Computed values

We ran HSE06 hybrid DFT on AgLa5S8 (I-4, #82) and found that its calculated minimum direct band gap is 2.81 eV and its calculated band gap with SOC is 2.43 eV.
We ran HSE06 hybrid DFT on Ga2GeSe (I-42d) and found that its calculated minimum direct band gap is 1.28 eV and its calculated band gap with SOC is 1.18 eV.
We ran HSE06 hybrid DFT on Ag2HgS3SeSi (Cm, #8) and found that its calculated minimum direct band gap is 1.54 eV, its density ρ is 5.50 g/cc and its decomposition energy (negative if stable) is 26 meV atom⁻¹.
We ran HSE06 hybrid DFT on Mg4ZnO5 (I4/m) and found that its calculated minimum direct band gap is 5.72 eV.
We ran HSE06 hybrid DFT on BaP2Si (C2/c, #15) and found that its calculated minimum direct band gap is 1.42 eV, its density ρ is 3.83 g/cc and its decomposition energy (negative if stable) is -12 meV atom⁻¹.
We ran HSE06 hybrid DFT on CsH3Mg (Pmmn, #59) and found that its calculated minimum direct band gap is 4.01 eV.
We ran HSE06 hybrid DFT on Cu2O5V (Pnnm, #58) and found that its calculated minimum direct band gap is 2.00 eV and its density ρ is 4.00 g/cc.
When 3R-copper(I) gallium oxide is calculated with r²SCAN+U, the calculated minimum direct band gap is 2.71 eV. Measurements on CuGaO2 (Pna21) find a band gap of 1.47 eV (powder, diffuse reflectance absorption edge).
We ran HSE06 hybrid DFT on TeO3 (R-3c) and found that its calculated minimum direct band gap is 3.05 eV.
We ran HSE06 hybrid DFT on Gd3O7Tc (Cmcm, #63) and found that its calculated minimum direct band gap is 1.72 eV.
When Ba2Ir3O8 (C2/m, #12) is calculated with r2SCAN meta-GGA, the calculated minimum direct band gap is 0.27 eV.
We ran HSE06 hybrid DFT on AlBa3ClS4 (Pnma, #62) and found that its calculated minimum direct band gap is 4.35 eV.
We ran r²SCANh on ScInS3 (Cmc21) and found that its calculated minimum direct band gap is 2.85 eV, its calculated band gap with SOC is 2.77 eV, its density ρ is 3.539 g/cc and its decomposition energy (negative if stable) is 41 meV atom⁻¹.
We ran HSE06 hybrid DFT on Li3V5O8 (R-3m) and found that its calculated minimum direct band gap is 1.13 eV.
When Ca2FeH6 (Fm-3m) is calculated with HSE06 hybrid DFT, the calculated minimum direct band gap is 3.91 eV.
When MgTiF6 (R-3) is calculated with HSE06 hybrid DFT, the calculated minimum direct band gap is 7.04 eV.